Calculated properties

crystal & symmetry & case & functional & remark & result & experiment \\
\hline
tetragonal CaCrF$_{4}$ & #140 & (101)-layered antiferromagnetic order & HSE06 & - & net magnetic moment μ 0.00 μB per atom & - \\
ZnIn5 & R32 & +1% biaxial strain in the (0001) plane & r2SCAN & doubtful & strain energy 0.735 meV/atom & - \\
double perovskite Ba$_{2}$CaOsO$_{6}$ & - & biaxially strained by +2.25% in the (111) plane, cell otherwise fixed & PBEsol & - & net magnetic moment μ 0.19 μB per atom & - \\
tetragonal barium dioxide & - & +0.8% isotropic strain within the (100) plane & PBEsol & - & min. optical phonon freq. at Γ (imag. as negative) 156.3 cm^-1; one-third of the trace of the high-frequency dielectric tensor 3.651; direction-averaged n(0) 1.911 & unstrained BaO2 (I4/mmm): refractive index 1.775 (at 589 nm, middle principal value) \\
tungsten(IV) telluride & - & two-dimensional structure, under an in-plane biaxial strain of -1% & PBEsol & - & CBM depth below vacuum 3.49 eV & - \\
monoclinic LiCoF$_{4}$ & #14 & +1% [100] uniaxial strain & MACE-MPA-0 (machine-learned potential) & not the ground state & strain energy 0.186 meV/atom; σ$_{uniaxial}$ (tensile > 0) 0.498 GPa & - \\
Sn3Si2C & I-4m2 & - & SevenNet-l3i5 (machine-learned potential) & - & bulk modulus K 63 GPa & - \\
ScSbSe$_{2}$Te & - & two-dimensional structure & PBE & - & average in-plane Young's modulus Y$_{2D}$ 61.43 N/m & - \\
orthorhombic HfNb$_{3}$O$_{8}$ & #47 & - & r2SCAN & - & heat of formation -3.03 eV/atom & - \\
alpha-sodium aluminum dioxide & #166 & -1.2% isotropic strain within the (0001) plane & PBE+D3 & - & strain energy 3.508 meV/atom; direction-averaged in-plane stress σ$_{ip}$ (positive for tension) -5.093 GPa & - \\
Cd₂AsBr & - & ultrathin sheet & rSCAN & doubtful & ionisation energy 4.55 eV & - \\
tetragonal Ba$_{2}$ZrTiO$_{6}$ & #99 & - & LDA & - & mass density 6.312 g/cc; avg. NN distance r$_{NN}$ 2.158 angstrom; lattice parameter along the a axis 4.074 angstrom; cell length c 8.081 angstrom; avg. NN distance at the Ba site (4 neighbors) 2.811 angstrom & - \\
PdO & P63mc & - & TPSS & doubtful: it includes the strain energy of another functional's geometry & E − E(P42/mmc) 483.1 meV/atom & - \\
rhombohedral Rb$_{2}$TeCl$_{3}$I$_{3}$ & #160 & - & PBEsol & - & volume per atom 37.9 Å^3/atom & - \\
tetragonal Pb$_{5}$S$_{3}$Te$_{2}$ & #139 & biaxially strained by +1.5% in the (110) plane, cell otherwise fixed & PET-MAD-S 1.6 (machine-learned potential) & - & strain energy 4.985 meV/atom; direction-averaged in-plane stress σ$_{ip}$ (positive for tension) 1.692 GPa & - \\
rhombohedral CdFe$_{2}$B$_{2}$O$_{7}$ & #167 & - & PBE+U & - & maximum site-projected spin moment 4.210 μ_B & - \\
VPt3 & Pm-3m & - & SCAN & - & volume per atom 14.3 Å^3/atom & volume 14.59 Å³/atom (diffraction) \\
alpha-zinc aluminum sulfide & - & -0.8% [110] uniaxial strain & GLLB-SC & - & theoretical band-gap energy 3.91 eV & unstrained ZnAl2S4 (spinel, Fd-3m): band gap 3.42 eV \\
tetragonal Rh$_{21}$Pd$_{6}$Ni & #99 & - & PBE & - & volume per atom 14.2 Å^3/atom & - \\
hexagonal TaMoS$_{2}$Se$_{2}$ & #187 & - & PBE+D3(BJ) & - & D(E) averaged from about 0.2 eV below to about 0.2 eV above E$_{F}$ 0.447 states/eV per atom & - \\
rhombohedral CaHgH$_{3}$ & #161 & - & PBE+D3(BJ) & doubtful: it includes the strain energy of another functional's geometry & heat of formation -0.08 eV/atom & - \\
cubic Ga$_{4}$PN$_{3}$ & #215 & - & PBEsol & - & mass density 5.479 g/cc; avg. NN distance r$_{NN}$ 2.032 angstrom; lattice parameter along the a axis 4.742 angstrom; avg. NN distance at the Ga site (4 neighbors) 2.058 angstrom & - \\
Ge4S5TeSe2 & Cm & - & LDA & - & theoretical band-gap energy 0.00 eV & - \\
SrSiP & R3 & on the lattice of SrSiAs & PBEsol & - & theoretical band-gap energy 0.00 eV & - \\